DFT results

NbVN2 in Fdd2 / WC / computed electronic band gap 0.00 eV
BaAs3 in P21/c, on the lattice of BaP3 / rMS-RPBEl / computed electronic band gap 0.92 eV
MoMnCu6 in P-6m2, on the lattice of MoMnCo6 / DFT (PBEsol) / computed electronic band gap 0.00 eV
PbSnZnSe3 in P3m1 / HSE06 hybrid DFT / computed electronic band gap 0.00 eV
CdS in R3m / r²SCANh / computed electronic band gap 2.17 eV [expt.: CdS (hexagonal, P63mc): band gap = 2.42 eV]
YIr2In in P63/mmc, constrained to the YNi2In lattice / vdW-DF-cx / computed electronic band gap 0.00 eV
KAu2P in I-42d, (001)-plane biaxial strain: +0.75% / r2SCAN meta-GGA / computed electronic band gap 1.21 eV
scheelite-type LuVO4 in I41/a, +2% uniaxial strain along [110] / HSE06 hybrid DFT / computed electronic band gap 4.04 eV [expt.: LuVO4 (I41/amd): optical gap = 3.76 eV (at an unstated temperature, by optical absorption, on a single crystal)]
InGa2 in I4/mmm, (001)-plane biaxial strain: +2% / r2SCAN meta-GGA / computed electronic band gap 0.00 eV
W in Fd-3m, (001)-plane biaxial strain: +2.25% / DFT-LDA / computed electronic band gap 0.00 eV [expt.: unstrained W (Im-3m): band gap = 0 eV (a metal, no gap)]
MnAl6 in Cmcm, under +1.2% shear between [001] and [100] / vdW-DF-cx / computed electronic band gap 0.00 eV [expt.: unstrained MnAl6 (Cmcm): band gap = 0 eV (metallic, no gap)]
MgGeAs2 in I-42d, at 2 GPa / DD-PBE0 / computed electronic band gap 1.38 eV
Ta5Mn4Ni in P4/mmm, at 12 GPa / DFT-LDA / computed electronic band gap 0.00 eV
RbMgIrCl6 in P312 / SCAN+rVV10 / computed electronic band gap 2.69 eV
CaZn2O3 in P3m1, at 3 GPa / HSE06@PBE / computed electronic band gap 3.01 eV
Zn2SSe in R3m / HSE06@PBE / computed electronic band gap 2.51 eV
full-Heusler MnCo2Ge, (001)-plane biaxial strain: +0.8% / HSE06 hybrid DFT / computed electronic band gap 0.00 eV [expt.: unstrained MnCo2Ge (L21 Heusler, Fm-3m): band gap = 0 eV (metallic, no gap)]
Sr3SiO in Imma, +0.5% biaxial strain in the (100) plane / r²SCANh / computed electronic band gap 0.76 eV [expt.: Sr3SiO (Pnma): optical gap = 0.84 eV (from a Tauc plot for a direct gap, at room temperature, by diffuse reflectance, on a pressed powder)]
PdO2F in C2221, (010)-plane biaxial strain: +1.5% / HSE06 hybrid DFT / computed electronic band gap 0.00 eV
Co5Ga4Al in P4/mmm, +0.75% uniaxial strain along [110] / HSE06 hybrid DFT / computed electronic band gap 0.00 eV
BaCaMnO4 in I4mm / HSE06 hybrid DFT / computed electronic band gap 2.13 eV
Al6N2P3Sb in Pm / HSE06 hybrid DFT / computed electronic band gap 0.00 eV
KAlSiO4 in I-4, -1% biaxial strain in the (001) plane / r²SCAN0 / computed electronic band gap 7.51 eV
Y2ScIrIn3Sn2 in Amm2 / HSE06 hybrid DFT / computed electronic band gap 0.00 eV